Calculated properties

Na$_{2}$Mn$_{3}$Cl$_{8}$ (space group R$\bar{3}$m), Se at the Cl position (Se$_\text{Cl}$) (3-fold site), substituted fraction x = 1/16
functional: MN15
calculated max. energy gap near E$_{F}$: 2.979 eV
calculated electronic gap between occupied and empty levels: 0.000 eV
total spin magnetic moment of the cell: 29 μB
largest local magnetic moment (spin contribution): 4.579 μB

orthorhombic copper zinc silicon sulfide, Sb at the Si position (Sb$_\text{Si}$), substituted fraction x = 1/4
functional: GW (G₀W₀@HSE06)
calculated max. energy gap near E$_{F}$: 1.105 eV
calculated electronic gap between occupied and empty levels: 1.000 eV
measured: undoped Cu2ZnSiS4 (orthorhombic, wurtzite-derived, Pmn21): band gap = 3.04 eV

GaAl$_{3}$P$_{3}$As (space group Amm2)
functional: mBJ
calculated max. energy gap near E$_{F}$: 2.006 eV
calculated electronic gap between occupied and empty levels: 2.006 eV

CsCoC4O4 (space group I-4)
functional: DFT-HSE06
calculated max. energy gap near E$_{F}$: 5.065 eV
calculated electronic gap between occupied and empty levels: 5.065 eV

rutile GeO2 (space group P42/mnm), V substituting for Ge, 1 in 8
functional: DD-PBE0
calculated max. energy gap near E$_{F}$: 4.000 eV
calculated electronic gap between occupied and empty levels: 4.000 eV
total spin magnetic moment of the cell: 1 μB
largest local magnetic moment (spin contribution): 0.873 μB
measured: undoped GeO2 (rutile, P42/mnm): optical gap = 5.35 eV (direct-allowed transition)

zinc-blende cadmium selenide
functional: DFT-HSE06
calculated max. energy gap near E$_{F}$: 1.470 eV
calculated electronic gap between occupied and empty levels: 1.470 eV
measured: band gap = 1.7 eV (zincblende, 300 K)

Mg$_{3}$BN$_{3}$ (magnesium boron nitride) (space group P6$_{3}$/mmc), As at the N position (As$_\text{N}$) (5-fold site), substituted fraction x = 1/24
functional: DD-PBE0
calculated max. energy gap near E$_{F}$: 1.931 eV
calculated electronic gap between occupied and empty levels: 1.931 eV

HgZn$_{5}$S$_{6}$ (space group P3m1)
functional: DFT-PBEsol
calculated max. energy gap near E$_{F}$: 0.927 eV
calculated electronic gap between occupied and empty levels: 0.927 eV

ScSi$_{2}$TaO$_{8}$ (space group I$\bar{4}$)
functional: M05-2X
calculated max. energy gap near E$_{F}$: 8.625 eV
calculated electronic gap between occupied and empty levels: 8.625 eV

Sn$_{3}$Ge$_{4}$Se$_{2}$Te$_{5}$ (space group Cm), S at the Te position (S$_\text{Te}$) (site 4 of 5), S doping level: 6.67%
functional: PBE0-1/3
remark: doubtful
calculated max. energy gap near E$_{F}$: 1.083 eV
calculated electronic gap between occupied and empty levels: 1.083 eV

Ga$_{2}$TeS, Si at the Ga position (Si$_\text{Ga}$) (next to 1 Ga, 1 S and 2 Te) in a sheet, substituted fraction x = 1/16
functional: DFT-PBEsol
calculated max. energy gap near E$_{F}$: 1.324 eV
calculated electronic gap between occupied and empty levels: 0.000 eV

Ba2BiTaO6 (space group R-3)
functional: DD-r2SCANH
calculated max. energy gap near E$_{F}$: 4.157 eV
calculated electronic gap between occupied and empty levels: 4.157 eV
measured: Ba2BiTaO6 (R-3): band gap = 3.2 eV (film, 40 nm, optical absorption)

Ba2NiTe4O10Cl2 (space group P-1)
functional: N12
calculated max. energy gap near E$_{F}$: 1.066 eV
calculated electronic gap between occupied and empty levels: 1.066 eV

Hg$_{5}$O$_{4}$Br$_{2}$ (space group Ibam), neutral vacant O site (Va$_\text{O}$), supercell of 44 atoms
functional: HISS
calculated max. energy gap near E$_{F}$: 2.078 eV
calculated electronic gap between occupied and empty levels: 2.078 eV

K$_{2}$PbSSe (space group P$\bar{1}$)
functional: DFT-HSE06
calculated max. energy gap near E$_{F}$: 1.725 eV
calculated electronic gap between occupied and empty levels: 1.725 eV

CsNa$_{2}$As (space group Pmmn), Li at the Na position (Li$_\text{Na}$), substituted fraction x = 1/16
functional: DFT-HSE06
calculated max. energy gap near E$_{F}$: 0.733 eV
calculated electronic gap between occupied and empty levels: 0.733 eV

NaH$_{4}$AsO$_{5}$ (space group P2$_{1}$/m), N at the O position (N$_\text{O}$) (next to 1 As and 3 H), N doping level: 5%
functional: HISS
remark: doubtful: the cell isn't fully relaxed
calculated max. energy gap near E$_{F}$: 4.080 eV
calculated electronic gap between occupied and empty levels: 4.080 eV
total spin magnetic moment of the cell: 1 μB
largest local magnetic moment (spin contribution): 0.599 μB

In$_{3}$GaAl$_{4}$P$_{8}$ (space group P3m1), neutral vacant P site (Va$_\text{P}$) (site 8 of 8), supercell of 48 atoms
functional: DFT-HSE06
calculated max. energy gap near E$_{F}$: 0.696 eV
calculated electronic gap between occupied and empty levels: 0.000 eV
total spin magnetic moment of the cell: 1 μB
largest local magnetic moment (spin contribution): 0.077 μB

Hf$_{2}$ZrTi$_{2}$S$_{10}$ (space group P3m1)
functional: HSE12
calculated max. energy gap near E$_{F}$: 1.365 eV
calculated electronic gap between occupied and empty levels: 1.365 eV

Sc4Cu4PO7 (space group P-3m1), far pair
functional: HISS
calculated max. energy gap near E$_{F}$: 1.986 eV
calculated electronic gap between occupied and empty levels: 0.000 eV
total spin magnetic moment of the cell: 2 μB
largest local magnetic moment (spin contribution): 0.307 μB

Cd$_{3}$ZnS$_{4}$ (space group Amm2)
functional: DFT-PBEsol
calculated max. energy gap near E$_{F}$: 1.114 eV
calculated electronic gap between occupied and empty levels: 1.114 eV

Fr$_{2}$GeAs$_{2}$ (space group C2/c), neutral vacant As site (Va$_\text{As}$), supercell of 30 atoms
functional: RS-DDH
remark: doubtful
calculated max. energy gap near E$_{F}$: 0.876 eV
calculated electronic gap between occupied and empty levels: 0.876 eV

Rb$_{2}$CdZn$_{2}$S$_{4}$ (space group C2/m), neutral Cd on the Zn site (Cd$_\text{Zn}$), supercell of 36 atoms
functional: vdW-DF
calculated max. energy gap near E$_{F}$: 2.119 eV
calculated electronic gap between occupied and empty levels: 2.119 eV

Sr$_{2}$H$_{3}$B$_{5}$O$_{11}$ (space group C2), neutral vacant B site (Va$_\text{B}$) (site 3 of 3), supercell of 42 atoms
functional: HSEsol
calculated max. energy gap near E$_{F}$: 3.578 eV
calculated electronic gap between occupied and empty levels: 2.621 eV
total spin magnetic moment of the cell: 1 μB
largest local magnetic moment (spin contribution): 0.687 μB

NbSeO$_{5}$ (space group P1), neutral vacant O site (Va$_\text{O}$) (site 10 of 10), supercell of 28 atoms
functional: DD-RSH-CAM
calculated max. energy gap near E$_{F}$: 5.367 eV
calculated electronic gap between occupied and empty levels: 5.367 eV

ZrS$_{2}$ (zirconium disulfide) (space group P6$_{3}$mc), Hf at the Zr position (Hf$_\text{Zr}$), substituted fraction x = 1/8
functional: DFT-PBEsol
calculated max. energy gap near E$_{F}$: 0.874 eV
calculated electronic gap between occupied and empty levels: 0.874 eV
measured: undoped ZrS2 (1T octahedral layered, P-3m1): band gap = 1.68 eV

W$_{2}$MoS$_{4}$Se$_{2}$ (space group P$\bar{6}$m2), vanadium at the Mo position, substituted fraction x = 1/4
functional: BEEF-vdW
calculated max. energy gap near E$_{F}$: 0.879 eV
calculated electronic gap between occupied and empty levels: 0.000 eV

CuSeO$_{4}$ (copper selenate) (space group P$\bar{1}$), H at the O position (H$_\text{O}$) (site 2 of 4), substituted fraction x = 1/24
functional: DFT-HSE06
calculated max. energy gap near E$_{F}$: 2.891 eV
calculated electronic gap between occupied and empty levels: 2.891 eV
total spin magnetic moment of the cell: 5 μB
largest local magnetic moment (spin contribution): 0.782 μB

SrAl$_{2}$S$_{4}$ (strontium thioaluminate) (space group Cccm), neutral O interstitial (O$_\text{i}$), supercell of 28 atoms
functional: vdW-DF2
calculated max. energy gap near E$_{F}$: 3.143 eV
calculated electronic gap between occupied and empty levels: 3.143 eV

Ga5Al2As3Sb4 (space group Imm2)
functional: PBEsol0
calculated max. energy gap near E$_{F}$: 1.400 eV
calculated electronic gap between occupied and empty levels: 1.400 eV

NbCl$_{2}$I$_{2}$ (space group Immm), neutral vacant I site (Va$_\text{I}$) (site 2 of 2), supercell of 40 atoms
functional: DFT (LDA)
remark: doubtful: the moment doesn't fit the electron count, so bands are partly filled on this k-mesh
calculated max. energy gap near E$_{F}$: 0.790 eV
calculated electronic gap between occupied and empty levels: 0.000 eV

Lu$_{2}$Te$_{3}$ (lutetium(III) telluride) (space group R$\bar{3}$)
functional: DD-r2SCANH
calculated max. energy gap near E$_{F}$: 1.860 eV
calculated electronic gap between occupied and empty levels: 1.860 eV